DFT results

With PET-OMat-S (machine-learned potential), we obtain for Ni3AgCu2In2 [No. 25] an E_f of 0.00 eV/atom.
With GGA-PBEsol, we obtain for ordered Zr0.5Hf0.5O2 [No. 14] (uniaxial strain ∥ [001]: -1.5%) (remark: without LO-TO splitting) a top zone-centre optical mode of 782 cm-1.
Calculations on ordered Cd0.8Hg0.2Te [No. 160] with PW91 yield a computed Eg^dir of 0.268 eV. In experiments on Cd0.8Hg0.2Te (alloy, F-43m), the band gap is 1.05 eV (300 K, optical transmission).
With GGA-PBE, we obtain for ScSi3 [Pm-3m] (on the lattice of ScGa3) a compression modulus of 56 GPa.
With GGA-PBEsol, we obtain for IrWO5 [No. 38] (biaxial ε∥ = -0.8%, (001) plane) a density of states N(E) averaged over approximately EF ± 0.2 eV of 0.235 states/eV per atom, a strain energy Es of 3.220 meV/atom and an avg. in-plane stress (+ = tension) of -4.890 GPa.
Calculations on LaBiAl2O6 [No. 132] with GGA-PBE (remark: doubtful: it includes the strain energy of another functional's geometry) yield an E_f of -2.68 eV/atom.
Calculations on TaMoS4 [P-6m2] with rVV10 yield a cell volume per atom of 19.3 Å3/atom.
Calculations on 2H-BaMnO3 [No. 194] with LDA+U (remark: not the ground state) yield a magnetic moment of 0.60 μB per atom.
Calculations on anatase TiO2 [I41/amd] with r2SCAN+rVV10 (remark: doubtful: it includes the strain energy of another functional's geometry) yield an E_f of -3.39 eV/atom. As measured, it has a formation enthalpy of -939.7 kJ/mol (anatase, 298 K).
With GGA-PBEsol, we obtain for B1 MgTe a total energy per atom referenced to the wurtzite (B4) structure of -2.46 meV/atom.
Calculations on TaW2N3 [No. 139] (same cell size and shape as TaNb2N3) with r²SCAN yield a density of states N(E) averaged over approximately EF ± 0.2 eV of 0.589 states/eV per atom.
With GGA-PBEsol, we obtain for Mg3Ti2O7 [Cmc21] a longest center-to-vertex distance in the Ti coordination polyhedron of 2.041 Å.
Calculations on a free-standing 2D crystal of GeSSe (biaxially strained in plane by -1.5%) with HSE (remark: doubtful) yield a valence band maximum below the vacuum level of 6.31 eV.
With SevenNet-0 (machine-learned potential), we obtain for Ge2SbInO5 [No. 156] (remark: doubtful: it includes the strain energy of another functional's geometry) an E_f of -0.99 eV/atom.
With PBE+D3(BJ), we obtain for W3MoS4Se4 [No. 156] a cell volume per atom of 18.5 Å3/atom.
With rigid-ion Morse (force field), we obtain for MgZnSn2O6 [No. 146] (biaxial ε∥ = -0.75%, (0001) plane) a cell volume per atom of 11.2 Å3/atom.